First-principles data

corundum-type In2O3 (R-3c), (0001) surface, 7.3 Å film; LDA; ionization potential 7.35 eV [measured: In2O3 (Ia-3): ionisation energy 8.15 eV]
WMoTeSe$_3$ (#1), point defect As$_{Se}$ (site 3 of 6), sublattice concentration 1/12; rVV10; substitution energy 1.30 eV
Sc$_2$SnGeSb$_2$Te$_8$ (#21); r2SCAN (remark: doubtful: it includes the strain energy of another functional's geometry); formation energy -0.48 eV per atom
Rb$_3$PtO$_2$ (#136), (100)-oriented surface, 6.5 Å thick; PBE; mean distance to the nearest neighbour 2.299 Å; distance between the film's outermost nuclei 4.888 Å; shortest distance between two atoms 1.902 Å
Cs2SnI6 (Fm-3m); LDA; bulk modulus 17 GPa
C54 TiSi$_2$; optB88-vdW; density of states within about 0.4 eV of the Fermi level 0.370 states/eV per atom
Sn2Si7C (P1), neutral Si vacancy (site 1 of 7), 30-atom cell; PBEsol; calculated gap between filled and empty levels 0.000 eV
WPtPd (#44), (100)-oriented surface, 6.9 Å thick; PBE; density of states within about 0.2 eV of the Fermi level 0.760 states/eV per atom
Pt3Se4Te2 (P3m1), sheet, 1 layer; LDA (remark: doubtful); density of states within about 0.2 eV of the Fermi level 0.252 states/eV per atom
Al$_3$GaAs$_4$ (#215), point defect Zn$_{Ga}$, sublattice concentration 1/4; PBEsol; lattice constant a 5.673 Å; mean distance from the doped site to its 4 nearest neighbours 2.440 Å; change in volume per atom -0.198 %
CdCl$_2$ (#166), two-dimensional crystal, 1 layer thick; LDA; calculated band gap 3.95 eV [measured: bulk CdCl2 (R-3m): band gap 6.4 eV (single crystal, near-normal-incidence reflectance)]
ScInN2, (11-20) film, about 7 Å thick; HSE06; ionization potential 5.24 eV
NiO (#166), neutral point defect Va$_{Ni}$, 28-site supercell; AM05; net spin moment of the cell 0.000 μB; largest spin moment on one atom 1.192 μB
Heusler LiPd2Ge (Fm-3m), (110) surface, 4.2 Å film; WC; density of states within about 0.2 eV of the Fermi level 0.433 states/eV per atom
Cd$_3$ZnS$_2$Se$_2$ (#6), biaxially strained by +1.2% in the ordered crystal's own (001) plane; PBEsol; calculated widest gap near the Fermi level 0.765 eV; calculated gap between filled and empty levels 0.765 eV
Pd$_2$Si (#157), point defect Ge$_{Si}$ (site 2 of 2), sublattice concentration 1/9; PBE; lattice constant a 6.535 Å; lattice constant c 3.550 Å; mean distance from the doped site to its 9 nearest neighbours 2.548 Å; change in volume per atom 0.882 %
cubic GaAs, point defect Te$_{As}$, sublattice concentration 1/16; PBE; substitution energy 0.79 eV
FeB-type MnB, (001)-oriented surface, 6.1 Å thick; PBEsol; surface energy 3.70 J/m²
GaAl5N6 (P31m), (10-10) surface, 9.4 Å film; PBE; surface energy 2.20 J/m²
Cr2SeTe (P-3m1), neutral Te-on-Se antisite, 32-atom cell, from the pure elements; PBE; formation energy 0.53 eV
WIrO$_4$ (#113), (100)-oriented surface, 9.2 Å thick; PBEsol; surface energy 1.31 J/m²
KCrSbAsS$_7$ (#1); PBEsol0; largest spin moment on one atom 2.910 μB
LiNbS3 (R-3); PBEsol; formation energy -1.04 eV per atom
GeS$_2$ (#137), two-dimensional crystal, 4-layer stack; PBEsol+D3; mean electron effective mass 0.22 electron masses
IrPtGeSi (#11), (010)-oriented surface, 5.4 Å thick; PBEsol; mean distance to the nearest neighbour 2.376 Å; distance between the film's outermost nuclei 3.690 Å; shortest distance between two atoms 2.330 Å
Sn$_2$SiGeO$_8$ (#1); LDA; mean electron effective mass 0.54 electron masses
B31 NiSi, (001)-oriented surface, 5.6 Å thick; PBE; work function 4.31 eV [measured: NiSi (Pnma): work function 4.84 eV (approximate value)]
Hf7ZrSi8 (C2); PBE; volume 17.2 Å³ per atom
AgAl$_3$ (#187); LDA; calculated band gap 0.00 eV
rock-salt KI, neutral point defect O$_{i}$, 32-site supercell; PBE0; calculated widest gap near the Fermi level 4.750 eV; calculated gap between filled and empty levels 4.750 eV [measured: undoped KI (Fm-3m): band gap 6.1 eV]
211 MAX phase V$_2$AlC, (10$\bar{1}$0)-oriented surface, 5.0 Å thick; PBE; work function 4.27 eV
Zr$_3$O (#167), neutral point defect Va$_{O}$, O-rich case, periodic cell with 32 atoms; PBE; formation energy 5.59 eV